DFT results

| Compound | Symmetry | Case | Theory | Volume [Å^3/atom] | experimental value |
|---|---|---|---|---|---|
| Pb4GeSn3 | Amm2 | -2.4% biaxial strain in the (010) plane | r²SCAN+SOC | 35.8 | - |
| Ga2 Mn1 | P4/mmm, tetragonal | - | DFT-PBEsol | 15.3 | - |
| Ga1 P1 Pt5 | P4/mmm, tetragonal | -3% uniaxial strain parallel to [110] | SevenNet-l3i5 (machine-learned potential) | 15.3 | - |
| I3 Li2 Tl1 | P-4m2, tetragonal | at 2 GPa | DFT (LDA) | 29.4 | - |
| ordered Hf0.5Zr0.5GeO4 | Cm, monoclinic | at 15 GPa | DFT-PBEsol | 11.4 | - |
| Hg5S4Te | R3m | - | DFT-r2SCAN | 27.8 | - |
| La1 N1 P1 Zn1 | R3m, rhombohedral | - | SOGGA | 18.9 | - |
| HfZrTiS6 | P312 | - | optB88-vdW | 21.2 | - |
| Mg2SnGeAs4 | I-4 | - | DFT-PBEsol | 26.0 | - |
| Pd3AlGa2O6 | C2/m | - | MS-B86bl | 11.2 | - |
| Ag3 Ga2 | P-3m1, trigonal | - | DFT (LDA) | 17.3 | - |
| P1 Rh4 Si1 | R-3m, rhombohedral | - | r²SCAN+SOC | 14.2 | - |
| Ba3 Cl2 I1 P3 Sr3 | Cm, monoclinic | biaxially strained by -1.2% in the (001) plane | DFT-HSE06 | 34.2 | - |
| AgHg2InSe4 | I-42m | - | PET-MAD-S 1.6 (machine-learned potential) | 28.9 | - |
| ordered Ga0.4Al0.6As | I-4m2, tetragonal | - | rVV10 | 24.1 | - |
| gallium monoarsenide (GaAs) | P6_3/mmc, hexagonal | - | MS1 | 19.0 | GaAs (F-43m): volume = 22.59 Å³/atom (diffraction) |